DFT results

* TiTaCo$_{3}$Al$_{3}$ (space group #25), under 4.5 GPa: MACE-MPA-0 (machine-learned potential) volume 13.2 Å³/atom
* In$_{6}$P$_{2}$As$_{3}$Sb (space group #8): GFN1-xTB (tight binding) volume 28.4 Å³/atom
* diamond-cubic Ge (space group Fd-3m): PBE volume 24.0 Å³/atom; vs lab value: volume = 22.63 Å³/atom (diffraction)
* CoGa (space group #166): PET-OMat-S (machine-learned potential) volume 12.7 Å³/atom; vs lab value: CoGa (Pm-3m): volume = 11.92 Å³/atom (diffraction)
* Ba2TiRuO6 (space group P4/mmm), +1.5% biaxial strain in the (100) plane: PET-OMat-S (machine-learned potential) volume 13.4 Å³/atom
* Sn$_{3}$Si$_{2}$Ge$_{5}$ (space group #160), uniaxially strained by +1.6% along [0001]: MACE-MPA-0 (machine-learned potential) volume 26.1 Å³/atom
* Co$_{3}$O$_{4}$ (space group #227), (111) biaxial strain, ε = -0.75%: PBEsol (remark: not the ground state) volume 9.0 Å³/atom; vs lab value: unstrained Co3O4 (Fd-3m): volume = 9.37 Å³/atom (diffraction)
* PbCdTe$_{2}$ (space group #166), uniaxially strained by -2.4% along [0001]: PET-MAD-S 1.6 (machine-learned potential) volume 31.2 Å³/atom
* Y$_{2}$Zr$_{2}$O$_{7}$ (space group #227), (001) biaxial strain, ε = -1.6%: r2SCAN volume 12.8 Å³/atom
* Al$_{3}$NO$_{3}$ (space group #166): PBEsol volume 9.2 Å³/atom
* W2MoO9 (space group Cmmm), -0.8% biaxial strain in the (100) plane: PBE volume 15.1 Å³/atom
* Pb3SSe2 (space group Immm): PET-MAD-S 1.6 (machine-learned potential) volume 28.6 Å³/atom